With DFT (LDA), we obtain for GdPt2 [Fd-3m] (remark: in its own antiferromagnetic order) a magnetic moment per atom of 0.0 μB per atom. Experiment gives GdPt2 (Fd-3m) a saturation moment per atom of 2.26 μB. Calculations on C15 GdFe<sub>2</sub> with BLYP yield a magnetic moment per atom of 1.2 μB per atom. Experiment gives it a saturation moment per atom of 1.13 μB (MgCu2 type). With BLYP, we obtain for NaYbS2 [R-3m] (remark: in its own antiferromagnetic order) a magnetic moment per atom of 0.0 μB per atom. When it is measured, the saturation moment per atom is 0.4 μB (in a saturating field, in the basal plane, high-field magnetization). Calculations on C14 HfMn<sub>2</sub> with hybrid DFT (HSE06) (remark: in its own antiferromagnetic order) yield a magnetic moment per atom of 0.0 μB per atom. Calculations on CoGa2O4 [Imma] with optB88-vdW (remark: in its own antiferromagnetic order) yield a magnetic moment per atom of 0.0 μB per atom. With vdW-DF3-opt2, we obtain for Cr5Ge3 [I4/mcm] (remark: in its own antiferromagnetic order) a magnetic moment per atom of 0.0 μB per atom. Calculations on chromium difluoride (CrF<sub>2</sub>) [P2<sub>1</sub>/c, #14] with PBE0 (remark: in its own antiferromagnetic order) yield a magnetic moment per atom of 0.0 μB per atom. Calculations on perovskite KNiF3 [Pm-3m] with BEEF-vdW (remark: in its own antiferromagnetic order) yield a magnetic moment per atom of 0.0 μB per atom. Calculations on CePt [Cmcm] with PBE+D3 yield a magnetic moment per atom of 0.2 μB per atom. With PBE+D3, we obtain for C15 LaPt2 [Fd-3m] a magnetic moment per atom of 0.0 μB per atom. With HSE06+D3, we obtain for corundum-type titanium sesquioxide [R-3c, #167] (remark: in its own antiferromagnetic order) a magnetic moment per atom of 0.0 μB per atom. Calculations on MnNi [P4/mmm, #123] with rev-vdW-DF2 (remark: in its own antiferromagnetic order) yield a magnetic moment per atom of 0.0 μB per atom. With r²SCAN+rVV10, we obtain for Mo [Im-3m] a magnetic moment per atom of 0.0 μB per atom. With rev-vdW-DF2, we obtain for CdCl2-type iron(II) chloride (remark: in its own antiferromagnetic order) a magnetic moment per atom of 0.0 μB per atom. When it is measured, the saturation moment per atom is 1.467 μB (single crystal, in a saturating field, 4.2 K, saturation magnetisation above the metamagnetic transition). With B3LYP, we obtain for La4FeSb2S10 [Pbcm] (remark: in its own antiferromagnetic order) a magnetic moment per atom of 0.0 μB per atom. Calculations on hexagonal CrH [P63/mmc] with BEEF-vdW yield a magnetic moment per atom of 0.0 μB per atom. Calculations on gadolinium mononitride (GdN) [Fm-3m, #225] with vdW-DF3-opt2 yield a magnetic moment per atom of 3.5 μB per atom. As measured, GdN (Fm-3m) has a saturation moment per atom of 3.3 μB (0 K). Calculations on 211 MAX phase Ti<sub>2</sub>AlC with LAK yield a magnetic moment per atom of 0.0 μB per atom. With HSE06+D3, we obtain for pyrite-type NiSe2 [Pa-3] (remark: D3 may have made this false; in its own antiferromagnetic order) a magnetic moment per atom of 0.0 μB per atom. With optB88-vdW, we obtain for RuO2 [P42/mnm] a magnetic moment per atom of 0.0 μB per atom. With r²SCAN+rVV10, we obtain for scacchite (manganese dichloride) [R-3m, #166] (remark: in its own antiferromagnetic order) a magnetic moment per atom of 0.0 μB per atom. Calculations on monoclinic bismuth manganite [C2/c, #15] with AM05 yield a magnetic moment per atom of 0.8 μB per atom. In the lab, it shows a saturation moment per atom of 0.78 μB (monoclinic perovskite, ceramic, 5 K, magnetization). Calculations on corundum-type V2O3 [R-3c] with vdW-DF-cx yield a magnetic moment per atom of 0.4 μB per atom. Calculations on Th3P4-type La<sub>3</sub>Se<sub>4</sub> with SCAN yield a magnetic moment per atom of 0.0 μB per atom.